DFT results

Q: What does PET-OMAD-S (machine-learned potential) give for Hf2N5W3 [R-3m]?
A: The volume is 11 Å3/atom.

Q: What does PBE+U give for Fe3Ge2O7Tl3 [P-1]?
A: The unit-cell parameter a is 7.702 Å, the lattice parameter b is 10.14 Å and the unit-cell parameter c is 10.15 Å.

Q: What does DFT-LDA give for Be3Cu [C2/m] (-3% (010) biaxial strain)?
A: The calculated band gap Eg is 0.0 eV.

When MnSe (Fm-3m) is measured, the formation enthalpy is -156 kJ/mol (give or take 0.054, at 298 K, by Knudsen effusion).
Q: What does AM05 give for MnSe [F-43m] (ferromagnetically ordered) (remark: doubtful: it includes the strain energy of another functional's geometry)?
A: The enthalpy of formation is -0.1 eV atom⁻¹.

Q: What does GGA-PBEsol give for BaO6SrZr2 [Pmm2] (+1.5% (001) biaxial strain, out-of-plane dimension fixed)?
A: The calculated smallest valence-to-conduction band gap at the same k-point is 3.358 eV.

Task: estimate the r²SCAN result for ordered Ge0.75Si0.25 [P-3m1].
Answer: calculated smallest valence-to-conduction band gap at the same k-point 0.629 eV

Q: What does MACE-MPA-0 (machine-learned potential) give for InO3Sc [P63/mmc]?
A: The enthalpy of formation is -2.7 eV atom⁻¹.

Task: estimate the GGA-PBEsol result for ZrHf2TiSi4 [Pmm2].
Answer: enthalpy of formation -0.6 eV atom⁻¹

Task: estimate the WC result for Ag3Al3Ni2 [P4mm] (remark: doubtful: it includes the strain energy of another functional's geometry).
Answer: enthalpy of formation -0.1 eV atom⁻¹

Experimentally, Fe0.5Ni0.5 (alloy, Fm-3m) has an ordered moment of 2.6 μB (for Fe, neutron diffraction and magnetometry).
Q: What does r²SCAN give for L10 FeNi [P4/mmm]?
A: The electronic density of states near the Fermi level (within about 0.2 eV) is 0.567 states/eV per atom, the mean Fermi speed is 5.233 10⁵ m/s, the degree of spin polarisation around EF is -50.90 % and the largest on-site spin moment is 2.842 Bohr magnetons.

In experiments on InNaO2 (rhombohedral delafossite, R-3m), the band gap is 3.9 eV (powder, diffuse reflectance spectroscopy).
Q: What does HSE06@PBE give for InNaO2 [R-3m]?
A: The calculated band gap Eg is 2.2 eV.

Task: estimate the r²SCAN result for Ag3Cr2O13Ti4 [C2/m].
Answer: net magnetic moment μ 0.2 Bohr magnetons per atom

Q: What does GGA-PBE give for GaAl3S6 [R3] (+0.8% biaxial strain in the (0001) plane)?
A: The E_strained − E_unstrained is 1.338 meV/atom and the ⟨σ∥⟩ (tension positive) is 1.588 GPa.

Q: What does MACE-MPA-0 (machine-learned potential) give for CdMgO8Zn6 [Cm] (+0.5% (001) biaxial strain)?
A: The E_strained − E_unstrained is 0.308 meV/atom and the ⟨σ∥⟩ (tension positive) is 0.767 GPa.

When LuO4Ta (P2/c) is measured, the volume is 11.92 Å³/atom (diffraction).
Q: What does MACE-MPA-0 (machine-learned potential) give for LuO4Ta [Pc]?
A: The volume is 12 Å3/atom.

In the lab, unstrained BaF2 (phase not stated) shows a band gap of 10.75 eV (4.2 K, direct, from n = 1, 2 exciton series extrapolation, exciton series in ε2).
Task: estimate the GW (G₀W₀@PBE) result for BaF2 [Fm-3m] (on the lattice of SrF2).
Answer: calculated band gap Eg 10.1 eV

Task: estimate the DFT-LDA result for Cd7S5Se2 [I-4m2].
Answer: CBM effective mass 0.07 m0

Q: What does SevenNet-l3i5 (machine-learned potential) give for Cu2NiSnS4 [I-4] (-1.5% biaxial strain in the (001) plane)?
A: The volume is 19 Å3/atom.

Task: estimate the GGA-PBE result for C2SiTi [P3m1].
Answer: hole effective mass (harmonic mean over directions) 0.397 m0

Task: estimate the GGA-PBEsol result for ordered InAs0.5Sb0.5 [P3m1] (pressure: 4.5 GPa) (remark: without LO-TO splitting).
Answer: maximum zone-center phonon frequency (no LO-TO splitting) 227 1/cm

Task: estimate the GGA-PBEsol result for SnWS5 [C2] (+1.5% shear strain between [010] and [100]) (remark: doubtful: the cells may differ in a second way, such as a distortion that only some of them made, so their differences needn't come from the stated change).
Answer: hole effective mass (harmonic mean over directions) 0.894 m0, E_strained − E_unstrained -0.666 meV/atom and σ_shear -0.080 GPa

Q: What does GGA-PBEsol give for AgCrHfS4 [P2/m] (uniaxial [100] strain of -0.8%)?
A: The largest on-site spin moment is 2.757 Bohr magnetons, the E_strained − E_unstrained is 0.421 meV/atom and the stress along the uniaxial loading direction (positive for tension) is -0.819 GPa.

Task: estimate the GGA-PBE result for GaInO3 [R3] (R3-ordered, unlike-pair fraction 88%).
Answer: ΔE relative to the R-3 configuration 18.50 meV/atom

In experiments on SnZr3 (Pm-3n), the volume is 22.31 Å³/atom (diffraction).
Q: What does PET-OMat-S (machine-learned potential) give for SnZr3 [Fm-3m]?
A: The volume is 22 Å3/atom.

Q: What does SevenNet-0 (machine-learned potential) give for Al4C4Ti [P-3m1]?
A: The enthalpy of formation is -0.3 eV atom⁻¹.

Task: estimate the MACE-MPA-0 (machine-learned potential) result for Al3As4In2Sb [R3m].
Answer: volume 27 Å3/atom

Task: estimate the r2SCAN+D3(BJ) result for CdGaIn3O8Zn [R3m].
Answer: CBM effective mass 0.21 m0

Q: What does PET-OMat-S (machine-learned potential) give for Ag2InMg [Fm-3m]?
A: The volume is 19 Å3/atom.

Task: estimate the r²SCAN result for IrMoO5 [Amm2] (-0.8% (001) biaxial strain).
Answer: electronic density of states near the Fermi level (within about 0.2 eV) 0.236 states/eV per atom, E_strained − E_unstrained 3.249 meV/atom and ⟨σ∥⟩ (tension positive) -4.750 GPa

Task: estimate the SCAN result for B2 AlRu (pressure: 6 GPa) (remark: without LO-TO splitting).
Answer: maximum zone-center phonon frequency (no LO-TO splitting) 354 1/cm

Experiment gives Li2O (cubic, Fm-3m) a density of 2.02 g/cm³ (298 K).
Task: estimate the DFT-LDA result for Li2O [Pn-3m].
Answer: mass density 1.470 g/cc, mean distance to the closest neighbouring atom 1.763 Å, unit-cell parameter a 4.072 Å and average Li-site bond length (2 nearest neighbors) 1.763 Å

Q: What does GGA-PBEsol give for Al3N8Ta3 [Pm]?
A: The mass density is 6.576 g/cc, the mean distance to the closest neighbouring atom is 1.899 Å, the unit-cell parameter a is 7.892 Å, the lattice parameter b is 3.304 Å, the unit-cell parameter c is 7.991 Å and the β angle of the conventional unit cell is 116.9 deg.